DFT (r2SCAN) gives Pb4Zr3O10 [I4/mmm, tetragonal] a hole mass (harmonic mean over directions) of 0.634 m_e. DFT-PBEsol gives USbBi [P4/nmm] (+1.2% biaxial strain in the (001) plane) a strain normal to the (001) plane of -0.661 %. SevenNet-0+D3(BJ) (machine-learned potential) predicts that PbZrO3 [R-3c] (+3% shear strain between [1-100] and [0001]) has an energy relative to the unstrained cell of 0.072 meV/atom and a shear stress of 1.010 GPa. optB88-vdW gives CdI2-type hafnium diselenide a hole mass (harmonic mean over directions) of 0.266 m_e. hybrid DFT (HSE06) predicts that KRhSe2 [R-3m, rhombohedral] (+2% strain applied along the [0001] axis) has a volume of 23.0 Å³/atom. r²SCAN+D3(BJ) gives C28H16S2 [P21/c] (at 3 GPa) a volume of 8.6 Å³/atom. In the lab, C28H16S2 (P21/c) at ambient pressure shows a volume of 10.14 Å³/atom (113 K, diffraction). WC predicts that Ba5CuZn4 [P4/mmm, tetragonal] has a volume of 29.4 Å³/atom. DFT (r2SCAN) gives WIr5 [Amm2, orthorhombic] (ε_biax = +1.2% in the (100) plane) a volume of 14.7 Å³/atom. PET-OMat-S (machine-learned potential) gives Cs2CrBr6 [Fm-3m] (+2% uniaxial strain along [110]) a volume of 36.9 Å³/atom. PET-MAD-S 1.6 (machine-learned potential) gives YZrGe [I4/mmm] an elastic constant C44 of 58.55 GPa, a Poisson's ratio (Hill average) of 0.242, a longitudinal speed of sound in a polycrystal of 4.817 km/s, a transverse speed of sound in a polycrystal of 2.809 km/s and an elastic Debye temperature of 324.5 K. optPBE-vdW gives silane [I-43m, cubic] (ε_biax = -0.8% in the (111) plane) a calculated smallest direct gap of 7.015 eV. r²SCAN+D3(BJ) predicts that C14H12O8S4 [P-1, triclinic] (at 3 GPa) has a lattice constant a of 6.683 Å, a lattice constant b of 6.858 Å, a lattice constant c of 8.272 Å, a density of 2.040 g/cm³, a mean distance to the nearest neighbour of 1.248 Å and a shortest distance from S to its first shell of neighbours of 1.732 Å. As measured, C14H12O8S4 (P-1) has a = 6.867, b = 7.878, c = 8.434 Å (single crystal, 100 K, single-crystal X-ray diffraction, on the paper's own axes).